Calculated properties

| formula | space group | case | functional | remark | mean atomic volume [A^3/atom] | experiment |
|---|---|---|---|---|---|---|
| SnZnCuRu | F-43m, #216 | - | r²SCAN+SOC | - | 15 | - |
| Ag<sub>2</sub>RaCl<sub>6</sub> | Immm, #71 | - | PET-MAD-S 1.6 (machine-learned potential) | - | 28 | - |
| NbCuO<sub>3</sub> | C2/m, #12 | (001) plane strained biaxially by +2% | r²SCAN+rVV10+SOC | - | 14 | unstrained NbCuO3 (C2/m): volume = 13.54 Å³/atom (diffraction) |
| Ca<sub>4</sub>PCl<sub>5</sub> | C2/m, #12 | - | GGA-PBEsol | - | 27 | - |
| SnCoLa<sub>3</sub> | Pm-3m, #221 | (111) plane strained biaxially by +1.6% | OFR2 | - | 29 | - |
| Zn<sub>2</sub>NaKAs<sub>2</sub> | P-3m1, #164 | - | SOGGA | - | 23 | - |
| Al<sub>6</sub>CuAg | Fm-3m, #225 | - | HSE03 | - | 16 | - |
| InMg<sub>2</sub>SbO<sub>6</sub> | R3, #146 | - | r²SCAN | - | 11 | - |
| CdMg<sub>3</sub>O<sub>4</sub> | Pmmm, #47 | - | r²SCAN | - | 10 | - |
| SnCGeSi5 | Pmm2 | - | mBEEF | - | 19 | - |
| La2Cu4Zn2GaSn | C222 | - | PET-MAD-S 1.6 (machine-learned potential) | - | 19 | - |
| InGa2 | I41/amd | - | r²SCAN | - | 21 | - |
| Ge<sub>5</sub>SiN<sub>8</sub> | F-43m, #216 | (111) plane strained biaxially by -0.75% | r²SCAN | - | 9 | - |
| Zn<sub>2</sub>SiO<sub>4</sub> (zinc silicate) | P-3m1, #164 | - | LDA | - | 10 | Zn2SiO4 (R-3): volume = 12.42 Å³/atom (diffraction) |
| BiAgF<sub>4</sub> | P4/mmm, #123 | - | LDA | - | 14 | - |
| Si<sub>2</sub>GeSn | P3m1, #156 | (10-10) plane strained biaxially by -1% | r²SCAN | - | 24 | - |
| MoP2 | Cmc21 | - | MACE-MPA-0 (machine-learned potential) | - | 14 | - |
| CuHf | Pmma, #51 | - | HSE | - | 17 | - |
| YCuMnGe2 | I-4m2 | -1.5% uniaxial strain along [110] | GGA-PBEsol | - | 17 | - |
| NbNi5 | Cmmm | - | HSE03 | - | 11 | - |
| SnMgNa<sub>2</sub>Se<sub>4</sub> | I-4, #82 | at 1 GPa | optB86b-vdW | doubtful: it relaxed to a cell whose proportions differ from the given one's by over 8% | 27 | - |
| MgNaSb | F-43m, #216 | - | BEEF-vdW | - | 29 | MgNaSb (P4/nmm): volume = 27.57 Å³/atom (diffraction) |
| SnCr<sub>2</sub>CoO<sub>6</sub> | R3, #146 | - | GGA-PBEsol | - | 10 | - |
| Cs<sub>2</sub>P<sub>2</sub>SO<sub>5</sub> | Imm2, #44 | (001) plane strained biaxially by +2% | GGA-PBEsol | - | 24 | - |